Calculated properties

Crystal  Symmetry  Case  Theory  Remark  Result  experiment
GeSc<sub>2</sub>Se<sub>2</sub>Te<sub>2</sub> (010) surface  Imm2, No. 44  8.7 Å thick layer  optB88-vdW  -  calculated E<sub>g</sub>^dir 0.779 eV  -
rock-salt indium(III) phosphide (001) surface  Fm-3m, No. 225  16.4 Å thick layer  RPBE  doubtful: it includes the strain energy of another functional's geometry  specific surface energy 0.24 J/m^2  InP (F-43m): surface energy 0.86 J/m² (single crystal, (110) face, indentation bend fracture)
Nb<sub>2</sub>CN (11-20) surface  R-3m, No. 166  9.5 Å thick layer  DFT (PBEsol)  -  E<sub>vac</sub> − E<sub>F</sub> 3.76 eV  -
GaP (gallium(III) phosphide)  -  (110) facet, 9.6 Å thick layer  revPBE  doubtful: it includes the strain energy of another functional's geometry  specific surface energy 0.69 J/m^2  surface energy 1.5 J/m² (single crystal, (110) face, indentation bend fracture)
GeO2  -  (001) film, about 9 Å thick, with Te for the outermost O  DFT (PBE)  -  electronic DOS in a window of about ±0.2 eV centered on the Fermi energy 0.377 states/eV per atom  -
Zr<sub>3</sub>Ge<sub>3</sub>N<sub>8</sub>  R-3m, No. 166  neutral missing Zr atom (4-fold site), 28-site supercell, all Δμ = 0 relative to the elemental phases  DFT (PBEsol)  -  ΔE<sub>f</sub> 10.58 eV  -
Sc<sub>2</sub>Se<sub>2</sub>Te  R3m, No. 160  neutral missing Se atom (3-fold site), (0001)-oriented, in-plane biaxial strain of -1%, supercell size 35 atoms  PBE+D3(BJ)  doubtful: the moment doesn't fit the electron count, so bands are partly filled on this k-mesh  cell spin magnetic moment 0.747 μ_B; largest on-site spin moment 0.112 μ_B  -
Al<sub>2</sub>NP (11-20) surface  P3m1, No. 156  10.5 Å thick layer  r²SCAN+rVV10  -  VBM depth below vacuum 5.18 eV  -
Na<sub>5</sub>Cl<sub>3</sub>I<sub>2</sub> (100) surface  C2/m, No. 12  18.4 Å thick layer  DFT (PBE)  -  average nearest-neighbor distance 2.825 angstrom; distance between the top and bottom atomic planes of the slab 18.42 angstrom; smallest interatomic separation 2.603 angstrom  -
LiSbO<sub>3</sub> (lithium antimonate)  R-3, No. 148  -  DFT (PBE)  -  volume 11.9 Å³ per atom  LiSbO3 (Pnna): volume 10.78 Å³/atom (diffraction)
TiTa<sub>2</sub>NbC<sub>4</sub>  P2/m, No. 10  -  r2SCAN meta-GGA  -  electronic DOS in a window of about ±0.4 eV centered on the Fermi energy 0.305 states/eV per atom  -
ZrVP  Pnma, No. 62  -  r2SCAN meta-GGA  -  electronic DOS in a window of about ±0.4 eV centered on the Fermi energy 0.446 states/eV per atom  -
L12-ordered Cu<sub>3</sub>Ag  -  neutral Cu on the Ag site, calculated in a cell of 32 atoms  DFT (PBEsol)  -  electronic DOS in a window of about ±0.4 eV centered on the Fermi energy 0.315 states/eV per atom  -
InBi (indium bismuthide)  F-43m, No. 216  (110) facet, 14.5 Å thick layer  DFT (PBE)  -  specific surface energy 0.25 J/m^2  -
CrO<sub>3</sub> (chromium(VI) oxide)  Ama2, No. 40  O-site N (site 1 of 3), 4.17% N doping  PBE+D3(BJ)  doubtful  largest on-site spin moment 0.485 μ_B  -
Sn<sub>3</sub>SiO<sub>8</sub>  Cmmm, No. 65  O-site N (next to 1 Si and 2 Sn), 1 of 16 replaced  DFT (PBE)  -  substitution energy E<sub>sub</sub> 4.26 eV  -
In<sub>3</sub>GaSe<sub>2</sub>S<sub>2</sub>  P3m1, No. 156  -3% biaxial strain in the (0001) plane  PBE+D3(BJ)  -  lattice parameter a 3.770 angstrom; c lattice constant 16.54 angstrom  -
chalcopyrite silver indium telluride (110) surface  -  4.6 Å thick layer  DFT (PBE)  -  specific surface energy 0.19 J/m^2  -
hcp Pb  P63/mmc  (0001) surface, 8.8 Å film  WC  -  E<sub>vac</sub> − E<sub>F</sub> 3.89 eV  Pb (A1 (fcc), Fm-3m): work function 4.02 eV (thermionic emission)
AlSb (aluminum antimonide)  -  -  r2SCAN meta-GGA  -  volume 29.6 Å³ per atom  volume 28.86 Å³/atom (diffraction)
cubic cadmium(II) fluoride  -  -  HSE06@PBE  -  calculated bandgap energy 4.94 eV  band gap 8.0 eV (approximate value)
B<sub>2</sub>CS  R3m, No. 160  -  DFT (PBEsol)  -  calculated E<sub>g</sub>^dir 2.782 eV  -
SrGa2  P6/mmm  -  DFT (PBEsol)  -  lattice parameter a 4.307 angstrom; c lattice constant 4.733 angstrom  a = 4.344, c = 4.732 Å (AlB2 type)
SnGeS2Se2  -  sheet  HSE06 hybrid DFT  -  calculated bandgap energy 1.00 eV  -